Formula, Symmetry, System, Theory, Remark, Result, measured
C₂HfSi, "P3m1, No. 156", -1% isotropic strain within the (11-20) plane, optB88-vdW, doubtful, hole effective mass (harmonic mean over directions) 0.882 m0, -
MgO₃Ti, "Imma, No. 74", -, PBEsol, -, hole effective mass (harmonic mean over directions) 0.946 m0, -
I₂V, "P-3m1, No. 164", -, r2SCAN, -, hole effective mass (harmonic mean over directions) 1.746 m0; largest local spin magnetic moment μ_spin 2.565 Bohr magnetons, -
HfMoO5, Pm, +0.75% biaxial strain in the (001) plane, PBEsol, -, hole effective mass (harmonic mean over directions) 1.993 m0; E_strain 1.027 meV atom⁻¹; ⟨σ∥⟩ (tension positive) 1.954 GPa, -
GeHf₂N₄, "Pm, No. 6", -, PBEsol, doubtful, hole effective mass (harmonic mean over directions) 2.047 m0, -
Cs2S, P42/mnm, -, rev-vdW-DF2, -, hole effective mass (harmonic mean over directions) 1.522 m0, -
AuBr, "I4₁/amd, No. 141", at p = 2 GPa, PBE, -, hole effective mass (harmonic mean over directions) 0.431 m0, -
Ba₂O₆TiZr, "P4/mmm, No. 123", uniaxial strain ε = -2% along [100], PBEsol+U, doubtful, hole effective mass (harmonic mean over directions) 1.282 m0, -
Mo₄Se₃Te₅, "Pm, No. 6", -1% isotropic strain within the (001) plane, rev-vdW-DF2, doubtful, hole effective mass (harmonic mean over directions) 1.685 m0, -
beta-Ge₃N₄, -, +1% isotropic strain within the (0001) plane, r2SCAN+D3(BJ), doubtful, hole effective mass (harmonic mean over directions) 3.804 m0, -
AlInO₆ScY, "R3, No. 146", uniaxial strain ε = +3% along [1-100], SCAN, doubtful, hole effective mass (harmonic mean over directions) 1.657 m0, -
alpha-SeSn, -, -, rev-vdW-DF2, -, hole effective mass (harmonic mean over directions) 0.454 m0, "hole mass = 0.2 m_e (orthorhombic Pnma (layered, black-phosphorus-like), Shubnikov-de Haas oscillations)"